Calculated properties

When 2H-tungsten diselenide ((0001) plane strained biaxially by -3%, remaining dimensions unchanged) is calculated with DFT-PBEsol (remark: doubtful), the harmonic mean of the directional hole effective masses is 0.531 m_0. In the lab, WSe2 (monolayer, P63/mmc) shows a hole mass of 0.45 m_e (monolayer, temperature dependence of Shubnikov-de Haas oscillation amplitude).
When rhombohedral In3ScO6 [R3, No. 146] (+1.5% isotropic strain within the (0001) plane) is calculated with DFT-PBEsol, the ε_⊥ (normal to the (0001) plane) is -1.557 %.
When GeSn2N4 [Pm] is calculated with DFT-PBE (remark: doubtful), the harmonic mean of the directional hole effective masses is 2.166 m_0.
When In4Al2P3Sb2As [Cm] is calculated with DFT-PBEsol, the ΔE_f is -0.21 eV atom⁻¹.
We ran DFT-PBE on orthorhombic CaSr3Se4 [Cmmm, No. 65] ((001) plane strained biaxially by -2.4%, remaining dimensions unchanged) and found that its E_strained − E_unstrained is 12.84 meV per atom and its average in-plane stress (tensile positive) is -2.795 GPa.
We ran MACE-MPA-0 (machine-learned potential) on rhombohedral Ti6HfC2N5 [R3m, No. 160] and found that its bulk modulus B is 268 GPa.
We ran vdW-DF-cx on monoclinic GeSiO4 [C2, No. 5] (-3.6% isotropic strain within the (001) plane) (remark: doubtful) and found that its harmonic mean of the directional hole effective masses is 3.443 m_0.
When SnSi4C5 [I-4] is calculated with DFT-PBEsol, the polycrystalline transverse sound velocity is 6.106 km/s and the Debye temperature derived from elastic moduli is 893.9 K.
When trigonal ZnMgO2 [P3m1, No. 156] is calculated with DFT (LDA), the calculated band gap E_g is 1.65 eV. Experiment gives Mg0.5Zn0.5O (alloy) a band gap of 4.5 eV (film, metastable solid solution).
We ran HSE06@PBE on a sheet of PbSnCl4 (+4% uniaxial strain along a shortest lattice vector) and found that its calculated lowest direct band-gap energy E_dir is 3.859 eV.
We ran DFT-PBE on trigonal PtRuCs4F12 [P-3m1, No. 164] and found that its second-order elastic constant C11 is 23.12 GPa, its second-order elastic constant C12 is 25.53 GPa, its second-order elastic constant C13 is 8.66 GPa, its second-order elastic constant C33 is 18.66 GPa, its second-order elastic constant C44 is 3.30 GPa and its maximum atom-resolved spin moment is 1.152 μB.
When beta-InSe [P63/mmc] (started as P63/mmc) is calculated with PBE+D3, the volume is 30.3 Å³/atom.
When Fe2ZnB2 [Cmmm] is calculated with DFT-r2SCAN (remark: doubtful: it includes the strain energy of another functional's geometry), the ΔE_f is -0.12 eV atom⁻¹.
When tetragonal Rb5Cl4I [P4/mmm, No. 123] (external pressure of 1.5 GPa) is calculated with DFT-PBE, the relative volume variation is -9.780 %.
When Co4NiSi10 [Immm] (+0.8% biaxial strain in the (001) plane) is calculated with DFT-PBEsol, the volume is 12.7 Å³/atom.
When tetragonal CaBaF4 [P4/mmm, No. 123] ((001) plane strained biaxially by +3%, remaining dimensions unchanged) is calculated with DFT-PBE, the effective mass of electrons is 0.58 m_0.
We ran PBE+D3(BJ) on rhombohedral InBi2SbTe6 [R3m, No. 160] (remark: doubtful) and found that its D(E) averaged from about 0.2 eV below to about 0.2 eV above E_F is 0.063 states/eV per atom.
When orthorhombic Al4RuNiIr2 [Cmmm, No. 65] is calculated with DFT-PBEsol, the ΔE_f is -0.84 eV atom⁻¹.
We ran PET-OMAD-S (machine-learned potential) on orthorhombic Ta2Zr [Fmmm, No. 69] and found that its Hill-averaged shear modulus G_H is 22.18 GPa, its modulus of elasticity (Hill average) is 63.10 GPa, its ν_H is 0.422, its v_L (polycrystal) is 3.515 km/s, its polycrystalline transverse sound velocity is 1.290 km/s and its Debye temperature derived from elastic moduli is 164.0 K.
When cubic Co2Mo [Fd-3m, No. 227] (+2.4% isotropic strain within the (001) plane) is calculated with DFT (LDA), the total magnetic moment per atom is 0.00 Bohr magnetons per atom.
When K2LiVS4 [Fddd] (+1% biaxial strain in the (001) plane) is calculated with PET-MAD-S 1.6 (machine-learned potential), the volume is 26.1 Å³/atom.
We ran DFT-PBE on a two-dimensional (2D) nanosheet of SbAsSeTe2 (same cell size and shape as SbScSeTe2) and found that its conduction band minimum below the vacuum level is 4.42 eV.
We ran DFT-r2SCAN on monoclinic cuprous aluminum tetrachloride [P2/m, No. 10] (+1.2% [100] uniaxial strain) (remark: doubtful: it includes the strain energy of another functional's geometry) and found that its E_strained − E_unstrained is -1.128 meV per atom.
We ran DFT-r2SCAN on K5NI2 [P4/mmm] and found that its calculated band gap E_g is 0.00 eV.